Calculated properties

Task: estimate the DFT (PBEsol) result for shandite-type Ni3Sn2S2 [R-3m].
Answer: bulk resistivity at room temperature 43 uOhm cm
Experimentally, Ni3Sn2S2 (R-3m) has a resistivity of 40 μΩ cm (polycrystal, 98% dense, 300 K, Linseis LSR3-800).

Task: estimate the DFT (r2SCAN) result for D022 TiAl₃.
Answer: bulk resistivity at room temperature 10 uOhm cm
Measurements on TiAl3 (I4/mmm) find a resistivity of 20 μΩ cm (film, approximate value).

Q: What does DFT (r2SCAN) give for Ni3Si [Pm-3m] (remark: doubtful)?
A: The bulk resistivity at room temperature is 37 uOhm cm.
Measurements on it find a resistivity of 93 μΩ cm (293 K).

Task: estimate the DFT (PBEsol) result for Al1 Ge1 Na1 [P4/nmm, No. 129] (remark: doubtful).
Answer: bulk resistivity at room temperature 123 uOhm cm
Experimentally, Al1 Ge1 Na1 (P4/nmm) has a resistivity of 300 μΩ cm (anti-PbFCl type, tetragonal, single crystal, in the basal plane, 300 K, four-terminal resistivity).